According to r2SCAN, La3Ni2Ge3 [R-3m] (remark: the magnetic order is undecided) has a site magnetic moment (max.) of 0.06 Bohr magnetons, a magnetisation μ<sub>0M</sub> of 0.01 T, a modulus of the electron spin polarization P(E<sub>F</sub>) of 13 % and an energy of the lowest non-ferromagnetic order relative to the ferromagnetic state of 0.0 meV per magnetic atom.

At the r2SCAN level, CuGaGe<sub>2</sub>P<sub>4</sub> [I-42m] shows a calculated smallest valence-to-conduction band separation at the same k-point of 0.47 eV.

According to HSE06, Hg<sub>2</sub>NbOF<sub>5</sub> [P1] has a calculated smallest valence-to-conduction band separation at the same k-point of 4.18 eV.

At the r2SCAN level, MoO<sub>3</sub> [R3c] shows a hydrostatic piezoelectric strain constant of 11.5 pC/N, a lowest eigenvalue of the piezoelectric strain tensor d<sub>3jk</sub> (field along polar axis 3) of 2.0 pC/N, a largest shear component of the piezoelectric tensor d<sub>ij</sub> of 342.1 pC/N and a max. thickness-shear k² of 77.2 %.

At the r2SCAN+rVV10 level, SrGaGeH [P3m1] shows a formation enthalpy of -0.61 eV atom⁻¹.

At the at 0 K, r2SCAN level, CsIO3 [R3m] shows a maximum r<sub>ij</sub>^S of 4.66 pm/V, a constant-strain EO figure of merit n³r in the most favorable direction of 25.9 pm/V and a maximum clamped n³r/ε (ε along the applied field) of 4.19 pm/V.

At the r2SCAN level, KIO<sub>3</sub> [Pna2<sub>1</sub>] shows a calculated smallest valence-to-conduction band separation at the same k-point of 3.19 eV. When KIO3 (P1) is measured, the optical gap is 4.02 eV (single crystal, 298 K, optical absorption edge).

According to Boltzmann equation in PET-MAD, on a structure that the potential relaxed and DFT didn't, TiSnO<sub>4</sub> [Pnc2] (temperature: 300) has a directionally averaged lattice contribution to the thermal conductivity at 300 K (MLFF + BTE) of 11.86 W m-1 K-1, a lattice thermal conductivity along the most conductive direction at 300 K from the Boltzmann transport equation with a machine-learned potential of 14.10 W m-1 K-1, a lowest directional lattice thermal conductivity at 300 K from the Boltzmann transport equation with a machine-learning interatomic potential of 9.71 W m-1 K-1, a max/min LTC anisotropy at 300 K (MLIP-BTE) of 1.45, a mean lattice contribution to the thermal conductivity at 300 K with all elements monoisotopic (Boltzmann equation, machine-learnt potential) of 12.07 W m-1 K-1 and an average phonon linewidth-to-frequency ratio at 300 K from the Boltzmann transport equation with a machine-learned interatomic potential of 1.2 %.

According to r2SCAN, CrSiP [C2/m] has a site magnetic moment (max.) of 0.67 Bohr magnetons, a magnetisation μ<sub>0M</sub> of 0.00 T and an energy of the lowest non-ferromagnetic order relative to the ferromagnetic state of -34.5 meV per magnetic atom.

At the r2SCAN+rVV10 level, half-Heusler LiMgBi [F-43m] shows a formation enthalpy of -0.35 eV atom⁻¹.

According to HSE06, Na<sub>2</sub>YbCdSb<sub>2</sub> [Pmc2<sub>1</sub>] has a calculated smallest valence-to-conduction band separation at the same k-point of 0.85 eV.

At the r2SCAN, averaged at 300 K level, NaSnP [R3m] shows an average effective mass of holes of 0.505 m_e.

According to HSE06, Ba<sub>2</sub>SrNbO<sub>5</sub>(OH) [Cm] has a calculated bandgap energy of 4.96 eV.

According to r2SCAN+rVV10, LaYO<sub>2</sub>Te [P4/nmm] (temperature: 300) has a lattice thermal conductivity along the most conductive direction at 300 K (BTE, r2SCAN) of 7.90 W m-1 K-1, a vdW-corrected r2SCAN phonon thermal conductivity κ<sub>ph</sub> in the direction of poorest heat conduction at 300 K of 2.69 W m-1 K-1, a κ<sub>L</sub>,max/κ<sub>L</sub>,min (r2SCAN+vdW, 300 K) of 2.9, an average LTC at 300 K excluding isotope scattering, from r2SCAN Boltzmann transport calculations of 6.24 W m-1 K-1, a mean relative phonon linewidth at 300 K (dispersion-corrected r2SCAN) of 1.6 % and a relative coherence contribution to the lattice thermal conductivity at 300 K (BTE, r2SCAN) of 2 %.

According to r2SCAN+rVV10, hexagonal LiSrPO<sub>4</sub> has a formation enthalpy of -2.94 eV atom⁻¹.

At the r2SCAN+rVV10 level, Mo<sub>3</sub>Te<sub>4</sub> [R-3] shows a cell volume per atom of 25.6 A^3/atom. As measured, it has a volume of 24.94 Å³/atom (293 K, diffraction).

At the r2SCAN level, CdInGaTe<sub>4</sub> [I-4] shows a high-frequency dielectric constant ε<sub>∞</sub> of 8.74.

At the PBEsol level, LiTi<sub>3</sub>N<sub>4</sub> [C2/m] shows a thermal pressure coefficient at 300 K (PBEsol) of 6.34 MPa/K.

According to HSE06, CsPbBO<sub>3</sub> [P2<sub>1</sub>3] has a magnetization M of 0.00 μB/atom.

According to anisotropic Eliashberg theory in PBEsol, TiReSi [P-62m] has a T<sub>c</sub> (aniso. Eliashberg) of 0.0 K.

According to r2SCAN, at 300 K with vibrations, Ho<sub>2</sub>CrO<sub>6</sub> [I4<sub>1</sub>/acd] has an equilibrium volume at 300 K (r2SCAN + phonons) of 12.45 A^3/atom.

According to r2SCAN+rVV10, Rb<sub>2</sub>ZnI<sub>4</sub> [P2<sub>1</sub>/m] has a cell volume per atom of 42.1 A^3/atom.

According to r2SCAN, BaIn<sub>4</sub>P<sub>4</sub> [P-3m1] has a magnetization M of 0.00 μB/atom.

According to r2SCAN+rVV10, NiGeSi<sub>2</sub> [P-3m1] has a transport spin polarization (negative if minority spins dominate) of 0.0 %, a r.m.s. velocity on the Fermi surface of 5.23 10⁵ m/s, a minimum directional plasma frequency of 0.71 eV, a resistivity–mean free path product of 29.6 10⁻¹⁶ Ω m², a ρλ along the best axis of 20.1 10⁻¹⁶ Ω m² and a worst-axis ρλ product of 495.5 10⁻¹⁶ Ω m².